Calculations on tetragonal Cu<sub>2</sub>Pd<sub>3</sub>AgTa<sub>2</sub> (space group #139) with EAM (force field) (remark: doubtful: it relaxed to a cell whose proportions differ from the given one's by over 8%) yield a K<sub>0</sub> of 135 GPa.
Calculations on Mg2SeI2 (space group P-3m1) with LDA yield a K<sub>0</sub> of 33 GPa.
Calculations on monoclinic AuCaSrP (space group #8) with r2SCAN yield a K<sub>0</sub> of 34 GPa.
With PET-OMat-S (machine-learned potential), we obtain for tetragonal ScLa<sub>4</sub>Mg<sub>3</sub> (space group #123) a K<sub>0</sub> of 33 GPa.
Calculations on hexagonal Ni<sub>3</sub>Sc<sub>2</sub>Si (space group #194) with PBEsol yield a K<sub>0</sub> of 158 GPa.
With PET-MAD-S 1.6 (machine-learned potential), we obtain for Cu3Au-type Ir<sub>3</sub>Hf a K<sub>0</sub> of 251 GPa. Measurements on it find a bulk modulus of 297.9 GPa (sound velocity).
With PBEsol, we obtain for K4TlInCl6 (space group C2/m) a K<sub>0</sub> of 20 GPa.
Calculations on rhombohedral Ni<sub>4</sub>PdCo<sub>3</sub> (space group #160) with SevenNet-l3i5 (machine-learned potential) yield a K<sub>0</sub> of 229 GPa.
Calculations on hexagonal Hg<sub>3</sub>Eu (space group #194) with PBEsol (remark: not the ground state) yield a K<sub>0</sub> of 51 GPa.
With PET-OMat-S (machine-learned potential), we obtain for Co2VSiGe (space group Cmcm) a K<sub>0</sub> of 168 GPa.
With PET-OMat-S (machine-learned potential), we obtain for tetragonal NiPt<sub>5</sub>GeSi<sub>2</sub> (space group #119) a K<sub>0</sub> of 177 GPa.
Calculations on tetragonal AuCoLa<sub>2</sub>C (space group #123) with HSE06 yield a K<sub>0</sub> of 101 GPa.
Calculations on monoclinic ordered Li<sub>3</sub>Ta<sub>0.5</sub>Nb<sub>0.5</sub>O<sub>4</sub> (space group #6) with SevenNet-l3i5 (machine-learned potential) yield a K<sub>0</sub> of 58 GPa.
With PET-OMAD-S (machine-learned potential), we obtain for orthorhombic W<sub>6</sub>V<sub>5</sub>Ti (space group #71) a K<sub>0</sub> of 226 GPa.
With LDA, we obtain for cubic Mg<sub>6</sub>SiCTe<sub>2</sub> (space group #225) a K<sub>0</sub> of 60 GPa.
Calculations on tetragonal ordered Ta<sub>0.75</sub>Nb<sub>0.25</sub>Sn<sub>2</sub> (space group #89) with HSE06 yield a K<sub>0</sub> of 113 GPa.